Relaxed structures from a DFT study of interstitial Cu in HfZrO4 (Cmmm)

They can include metastable forms and reference structures, such as a clean host or a free molecule. Learned potentials proposed many of the starting structures, and made any amorphous part.

A periodic cell (CuHf12O48Zr12, charge +2, atomic moments summing to 0.9 μB), relaxed in r2SCAN with forces of up to 0.20 eV/Å left:
73
Lattice="6.855 -6.8707 0 -6.855 -6.8707 0 0 0 -9.7154" pbc="T T T"
Hf 3.401 -10.32 -9.711
Hf -3.476 -10.248 -9.68
Hf 0.022 -6.855 -9.711
Hf 0.044 -0.056 -9.68
O -1.385 -10.287 -9.643
O 4.808 -6.889 -9.644
O 0.019 -12.412 -8.111
Zr 0.047 -10.301 -8.087
O -3.437 -8.976 -8.067
O 3.395 -8.981 -8.114
O 0.028 -8.194 -8.114
Zr -3.395 -6.866 -8.095
Zr 3.377 -6.873 -8.087
O 0.008 -5.562 -8.113
O 3.404 -4.762 -8.111
O -3.44 -4.742 -8.113
Zr -0.037 -3.438 -8.095
O 0.005 -1.327 -8.067
Hf -0.007 -13.703 -6.483
O -1.332 -10.304 -6.466
O 1.347 -10.276 -6.46
Hf 3.427 -10.269 -6.488
O -4.782 -6.866 -6.508
O -2.08 -6.891 -6.468
Hf -0.003 -6.905 -6.489
O 2.077 -6.897 -6.46
O 4.755 -6.872 -6.465
Hf 3.43 -3.471 -6.483
O -1.351 -3.413 -6.469
O 1.35 -3.436 -6.508
Zr -0.014 -10.281 -4.867
O -3.443 -8.998 -4.866
Zr -3.487 -6.913 -4.892
Zr 3.437 -6.892 -4.866
O 0.016 -5.513 -4.926
O -3.447 -4.79 -4.926
Zr 0.055 -3.391 -4.892
O 0.011 -1.306 -4.866
O 0.037 -12.394 -4.845
O 3.405 -9.014 -4.799
O 0.018 -8.16 -4.8
O 3.386 -4.78 -4.846
O -1.368 -10.325 -3.273
Hf -6.834 -6.879 -3.255
O -2.123 -6.789 -3.269
O 4.791 -6.848 -3.273
Hf -0.119 -6.686 -3.291
Hf -3.313 -3.618 -3.291
O -1.308 -3.514 -3.269
Hf 3.402 -3.425 -3.255
O -4.777 -6.865 -3.228
O 1.345 -3.439 -3.227
O 1.355 -10.34 -3.126
O 2.068 -6.835 -3.126
Cu 1.711 -8.588 -2.404
O 3.468 -8.972 -1.729
O -0.045 -8.202 -1.728
O -0.079 -12.461 -1.598
Zr -0.207 -10.439 -1.57
O -3.417 -8.979 -1.629
Zr -3.425 -6.888 -1.61
Zr 3.63 -6.734 -1.57
O -0.03 -5.531 -1.592
O -3.403 -4.773 -1.592
O 3.502 -4.714 -1.598
Zr -0.006 -3.415 -1.61
O -0.015 -1.325 -1.63
O 1.309 -10.283 -0.07
O 2.114 -6.89 -0.07
O -4.757 -6.883 -0.001
O -2.058 -6.908 -0.009
O -1.375 -3.395 -0.009
O 1.325 -3.421 -0.001
